| compound | space group | experiment | functional | formation enthalpy [eV atom⁻¹] |
|---|---|---|---|---|
| GaCr2RhO6 | C2/c | - | HSE06 | -1.87 |
| Cs5Ga2Al3Te10 | I4/mcm | - | r2SCAN+rVV10 | -0.93 |
| Ba2PdGeSi2 | Pmm2 | - | optB88-vdW | -0.63 |
| YAuO2 | R-3m | - | HSE06 | -2.33 |
| Mg24HgZn7O32 | P4/mmm | - | r²SCAN | -2.55 |
| ZnBe4O5 | I-4 | - | r²SCAN | -2.65 |
| thiogallate-type cadmium thioaluminate | - | - | r2SCAN+rVV10 | -1.16 |
| Ge3SbN3S3 | P63 | - | r2SCAN+rVV10 | -0.19 |
| Nb2SiSe4Cl3 | R3 | - | optB86b-vdW | -1.01 |
| InAlN2 | Pmc21 | - | r2SCAN+rVV10 | -0.88 |
| Ba2WO2N2 | P21/c | - | r²SCAN | -2.00 |
| Li3Ge | R-3m | - | r²SCAN | -0.38 |
| SrMgTe2 | P3m1 | - | r2SCAN+rVV10 | -1.40 |
| Zr3CuS | Cmcm | - | r²SCAN | -0.81 |
| ReO3-type aluminum fluoride | - | AlF3 (hexagonal, R-3c): formation enthalpy = -1504.1 kJ/mol (298 K) | r²SCAN | -3.88 |
| HfTi4Ni15 | P4/m | - | BEEF-vdW | -0.46 |
| V5B6 | Cmmm | - | r²SCAN | -0.89 |
| PdSn2 | Pa-3 | PdSn2 (I41/acd): formation enthalpy = -150 kJ/mol (at 300 K, by direct drop calorimetry) | r²SCAN | -0.21 |
| CsBeSiH5 | C2/m | - | r²SCAN | -0.20 |
| CdGe2I2Br4 | P-3m1 | - | r2SCAN+D4 | -0.63 |
| Co11Ga | P-3m1 | - | r²SCAN | 0.01 |
| MgBeSi2P4 | I-4 | - | LAK | -0.44 |
| Ca5Pt3 | P63/mcm | - | r²SCAN | -0.85 |
| ScPdAl | Pnma | - | r²SCAN | -0.89 |
| KNaGa2Ti4O12 | P21/m | - | r2SCAN+rVV10 | -2.86 |
| BiSn2Te4 | R-3m | - | r2SCAN+rVV10 | -0.25 |
| Ti2TaAl | I4/mmm | - | r²SCAN | -0.20 |
| Cs3MgI5 | I4/mcm | - | r2SCAN+rVV10 | -1.62 |
| RbAlSi | P4/nmm | - | r2SCAN+rVV10 | -0.12 |
| Be2GaAlAs2Te2 | Pm | - | r2SCAN+rVV10 | -0.47 |
| In16SbTe7S16 | Cmm2 | - | HSEsol | -0.55 |
| ScTi3Ni12 | P-6m2 | - | r²SCAN | -0.45 |